crystal	symmetry	case	functional	result	experiment
SrCaRu2O6	No. 123	at 12 gigapascals	r2SCAN meta-GGA	spin polarisation near the Fermi level -74.89 %	-
Fe3Pt3PdNi5	No. 6	-	r2SCAN meta-GGA	density of states within about 0.4 eV of the Fermi energy 0.643 states/eV per atom; spin polarisation near the Fermi level -54.17 %; largest on-site spin moment 3.379 μB	-
Na2Mg2GeSe	Pmm2	-	r2SCAN meta-GGA	computed E_g 0.0 eV	-
1T-titanium diselenide	No. 164	-	DFT-LDA	lowest ω_opt(Γ) (< 0 if imaginary) 145.3 cm^-1	-
BaGa2ZrO6	No. 155	-	DFT (PBEsol)	electron effective mass m* 0.62 mₑ	-
In3GaSe3S	-	two-dimensional (2D) nanosheet, under an in-plane biaxial strain of -1.2%	DFT-LDA	average distance from each atom to its closest neighbor 2.489 angstrom; thickness t measured between outermost atomic centres 5.249 angstrom; longest S bond length in the first coordination shell 2.511 angstrom	-
rock-salt titanium nitride	No. 225	-	r2SCAN+SOC	volume per atom 10 Å3/atom	volume 9.51 Å³/atom (diffraction)
Cu4AgCl5	No. 71	-	DFT (PBE)	volume per atom 18 Å3/atom	-